Simulation summary

Within DFT-PBEsol, a (010) slab of SrPt2As2 in P2_1/c (4.5-Å-thick slab) is found to have an electron work function of 3.46 eV.

mercury(II) sulfide (HgS) in C2 was studied in r2SCAN+D3(BJ), where its volume equals 24.1 Å³ per atom. Experiment gives HgS (F-43m) a volume of 25.05 Å³/atom (diffraction).

Within DFT-PBEsol, a (10-11) film of Pt2PdIn4 (about 7 Å thick (on the ordered crystal's own axes), with Ga for the outermost In) is found to have an electron work function of 4.52 eV.

Li substituting for Al in Ti3AlC2 in P63/mmc (1 in 8) was studied in HSE12s, where its density of electronic states g(E) within roughly 0.4 eV on either side of the Fermi level equals 0.291 states/eV per atom.

Within DFT-PBEsol, Se replacing Te in NaAu3TiTe4 in P-43m (on 1 of 16 sublattice sites) is found to have a theoretical largest gap near EF of 0.581 eV and a theoretical E_LUMO − E_HOMO of 0.581 eV.

Fe replacing Si in tetragonal silicon(IV) sulfide (dopant: Fe, 25%) was studied in WC, where its total magnetic moment per cell equals 3.994 Bohr magnetons and its highest spin magnetic moment among all atomic sites equals 3.067 Bohr magnetons.

Within vdW-DF-C09, Al replacing Sn (next to 3 S and 3 Te) in Pb3Sn2S2Te3 in Cm (on 1 of 6 sublattice sites) (remark: doubtful: it includes the strain energy of another functional's geometry) is found to have a substitution energy E_sub of 0.17 eV.

Within DFT-PBEsol, a neutral Ru vacancy defect in Mo3Ru2Ni in P-6m2 (relative to the pure elements, supercell of 54 atoms) is found to have a formation energy of 3.01 eV.

A two-dimensional structure of MgTeMoO6 in P2_12_12 (2 layers thick) was studied in optB88-vdW, where its theoretical band gap Eg equals 3.08 eV.

A sheet of MgSnSi2O6 in R3 (1 layer) was studied in r2SCAN-L, where its theoretical band gap Eg equals 3.93 eV.

Co replacing W in tetragonal tungstia in P4/ncc (on 1 of 8 sublattice sites) was studied in AM05+U, where its total magnetic moment per cell equals 3.001 Bohr magnetons and its highest spin magnetic moment among all atomic sites equals 0.939 Bohr magnetons.

A sheet of Hf3SnS8 in P2/m (2 layers) was studied in r2SCAN+rVV10, where its harmonic average of the effective mass of holes over crystal directions equals 0.421 m0.

Mn2IrSi in F-43m was studied in DFT-r2SCAN (remark: doubtful), where its density of electronic states g(E) within roughly 0.4 eV on either side of the Fermi level equals 0.554 states/eV per atom, its spin polarization around the Fermi energy equals 98.50 % and its highest spin magnetic moment among all atomic sites equals 3.377 Bohr magnetons.

A neutral Mn vacancy defect (next to 4 Cr and 4 V) in VCr2Mn3 in P4/mmm (relative to the pure elements, supercell of 24 atoms) was studied in DFT-PBEsol, where its formation energy equals 2.11 eV.

Within DFT-HSE06, a neutral Mo vacancy defect (site 1 of 3) in WMo7 in R-3m (32-atom cell, Mo-rich growth conditions) (remark: doubtful: it includes the strain energy of another functional's geometry) is found to have a formation energy of 3.83 eV.

Cd substituting for Al (next to 1 Al and 3 Te) in GaAl2Te3 in C2/m (1 in 12) was studied in rVV10, where its substitution energy E_sub equals 0.74 eV.

Within rev-vdW-DF2, Hf3TaSe8 in P2/m is found to have a ΔHf of -1.25 eV atom⁻¹.

Within MACE-MPA-0+D3(BJ) (machine-learned potential), LuSc5IrO12 in P1 is found to have a ΔHf of -3.18 eV atom⁻¹.

Within rMS-RPBEl, the (100) surface of RuIr5 in Cmmm (5.7 Å film) (remark: doubtful: it includes the strain energy of another functional's geometry) is found to have a γ_surf of 3.29 J m⁻².

Within DFT-r2SCAN, S replacing O (site 2 of 3) in Sr2Cu3O5 in Cmmm (on 1 of 20 sublattice sites) is found to have a density of electronic states g(E) within roughly 0.4 eV on either side of the Fermi level of 0.255 states/eV per atom.

A (11-20) slab of Cs2Rb2HgBi2 in R-3m (9.5-Å-thick slab) was studied in DFT-HSE06, where its electron affinity (EA) equals 2.33 eV.

Within vdW-DF2, a (10-10) slab of HfPtAl in P-62m (12.3-Å-thick slab) (remark: doubtful: it includes the strain energy of another functional's geometry) is found to have a γ_surf of 1.64 J m⁻².

Within DFT-PBEsol, a neutral P vacancy defect in MgIrP in Pnma (24-atom simulation cell) is found to have a density of electronic states g(E) within roughly 0.4 eV on either side of the Fermi level of 0.273 states/eV per atom.

Mg replacing Zn (site 1 of 3) in Cd5Zn3Se6Te2 in R3m (on 1 of 9 sublattice sites) was studied in MACE-MPA-0 (machine-learned potential), where its substitution energy E_sub equals -1.16 eV.

Pt replacing Ni (next to 4 Fe, 4 Mn and 4 Ni) in Mn2Fe2Ni3 in I4mm (dopant: Pt, 6.67%) was studied in DFT-PBEsol (remark: doubtful), where its density of electronic states g(E) within roughly 0.4 eV on either side of the Fermi level equals 1.209 states/eV per atom, its spin polarization around the Fermi energy equals 6.07 %, its total magnetic moment per cell equals 23.74 Bohr magnetons and its highest spin magnetic moment among all atomic sites equals 2.491 Bohr magnetons.

Within HISS, a (11-20) thin film of SrBiO3 (thickness ≈ 12 Å, indices referred to the ordered cell) is found to have an electron affinity (EA) of 3.72 eV.

Al replacing Si (9-fold site) in Zr5Si3 in Fmmm (on 1 of 12 sublattice sites) was studied in HSEsol, where its density of electronic states g(E) within roughly 0.4 eV on either side of the Fermi level equals 0.680 states/eV per atom.

Within r2SCAN+rVV10, gallium mononitride (GaN) in P-6m2 is found to have a polycrystalline shear modulus in the Voigt-Reuss-Hill approximation of 49.93 GPa, an isotropic Young's modulus in the Voigt–Reuss–Hill (VRH) scheme of 129.0 GPa, a C11 of 433.0 GPa, a C12 of 246.3 GPa, a C13 of 26.81 GPa and a C33 of 40.11 GPa. Experiment gives GaN (P63mc) a shear modulus of 120 GPa (isotropic average) and a Young's modulus of 290 GPa.

Within DFT-HSE06, Rb2PdBr3I in Amm2 is found to have an incompressibility of 9 GPa.

A neutral Rh-on-Hf antisite (next to 9 Hf and 4 Rh) in Hf4RhCu in P4/mmm (24-atom simulation cell) was studied in DFT-PBEsol, where its density of electronic states g(E) within roughly 0.4 eV on either side of the Fermi level equals 0.768 states/eV per atom.

I replacing Se (next to 4 Zn) in HgZn2SeTe2 in P3m1 (on 1 of 6 sublattice sites) was studied in DFT (LDA) (remark: doubtful: it includes the strain energy of another functional's geometry), where its substitution energy E_sub equals 0.69 eV.

Within DFT-PBEsol, a neutral B vacancy defect (site 1 of 3) in VW3Cr2B4 in C2 (relative to the pure elements, supercell of 30 atoms) (remark: doubtful: it relaxed to a cell whose proportions differ from the given one's by over 8%) is found to have a formation energy of 1.74 eV.